Computed values

anglesite (lead sulfate) (Pnma)
functional: revPBE
a-axis length: 8.864 Å
lattice constant b: 5.690 Å
length of lattice vector c: 7.338 Å
measured: a = 8.48 Å (synchrotron powder XRD, on the paper's own axes)

spinel zinc thiochromite
functional: vdW-DF2
remark: without LO-TO splitting
highest optical phonon frequency at Γ: 353 cm⁻¹

beta-germanium disulfide (P2<sub>1</sub>/c)
functional: r²SCAN0
cell volume per atom: 27.9 A^3/atom
measured: volume = 25.78 Å³/atom (diffraction)

Na<sub>2</sub>Ti<sub>2</sub>As<sub>2</sub>O (I4/mmm)
functional: HSEsol
remark: in its own antiferromagnetic order
magnetization M: 0.00 μB per atom

pyrite-type platinum diantimonide
functional: GGA-PBEsol
C<sub>33</sub>: 238 GPa
C<sub>44</sub>: 50.3 GPa
C<sub>66</sub>: 50.3 GPa
measured: C44 = 59 GPa (pyrite, single crystal, 298 K, ultrasonic pulse-echo)

Ag2MoO4 (Fd-3m)
functional: revPBE+D3
remark: D3 may have made this false
a-axis length: 9.335 Å
measured: a = 9.26 Å (spinel)

green phase BaYb<sub>2</sub>CuO<sub>5</sub>
functional: BLYP
magnetization M: 0.11 μB per atom

Cu3Mg(OH)6Cl2 (P-3m1)
functional: r²SCAN+D4
formation enthalpy: -1.22 eV/atom

zircon-type lutetium orthovanadate (I4<sub>1</sub>/amd)
functional: PBE+D3
remark: without LO-TO splitting
highest optical phonon frequency at Γ: 898 cm⁻¹
measured: highest zone-centre phonon = 901 cm⁻¹ (Raman)

Zr-Pd compound ZrPd (Cmcm)
functional: vdW-DF-cx
formation enthalpy: -0.67 eV/atom
measured: ZrPd (Cm): formation enthalpy = -0.6353 eV/atom (high-temperature mixing calorimetry at 1400 K)

AgBiP2Se6 (R-3)
functional: revTPSS
cell volume per atom: 27.3 A^3/atom
measured: volume = 25.30 Å³/atom (293 K, diffraction)

B2 thallium bromide
functional: PET-OMAD, harmonic, on a structure that the potential relaxed and DFT didn't
TO(Γ) frequency: 39.4 cm⁻¹
measured: zone-centre TO phonon = 43 cm⁻¹ (infrared reflectivity oscillator fit)

CsCl-type YIr
functional: PBE+D3
Ir spin magnetic moment m<sub>s</sub>: 0.00 μ_B

samarium aluminate (SmAlO<sub>3</sub>) (Pnma)
functional: HSEsol
optical dielectric constant: 3.96

hexagonal Pd2Ge (P-62m)
functional: r²SCAN-L
cell volume per atom: 15.4 A^3/atom

Mn7SiO12 (I41/acd)
functional: r²SCAN
E<sub>coh</sub>: 5.29 eV/atom

T′-Nd2CuO4 (I4/mmm)
functional: PBE+D3
remark: the same as without the splitting, since it is a metal in PBE+D3
highest vibrational frequency at Γ including longitudinal-transverse optical splitting: 505 cm⁻¹

bismuth telluroiodide (BiTeI) (P3m1)
functional: revTPSS
formation enthalpy: -0.38 eV/atom
measured: formation enthalpy = -82.58 kJ/mol, or -0.2853 eV/atom (298 K, EMF data of Aliev and Babanly 2008)

CdI2-type magnesium iodide (P-3m1)
functional: PBE+D3
a-axis length: 4.124 Å
length of lattice vector c: 6.831 Å
measured: a = 4.15 Å (CdI2 type)

orthorhombic LuFeO<sub>3</sub>, on the r2SCAN+U structure
functional: PBE0
calculated direct band gap: 4.46 eV
measured: optical gap = 2.06 eV (taking the gap as direct, at an unstated temperature, from a Tauc plot of absorbance, on a powder)

CsCdInTe<sub>3</sub> (cesium cadmium indium telluride) (C2/c)
functional: r²SCAN
formation enthalpy: -0.82 eV/atom

Bi2Mo2O9 (P21/c)
functional: PBE+U
cell volume per atom: 15.5 A^3/atom
measured: volume = 14.81 Å³/atom (diffraction)

antifluorite lithium selenide (Fm-3m)
functional: B3LYP
cell volume per atom: 18.2 A^3/atom
measured: volume = 18.05 Å³/atom (diffraction)

Cs2Hg3S4 (Ibam)
functional: PBE0
cell volume per atom: 30.5 A^3/atom
measured: volume = 29.19 Å³/atom (293 K, diffraction)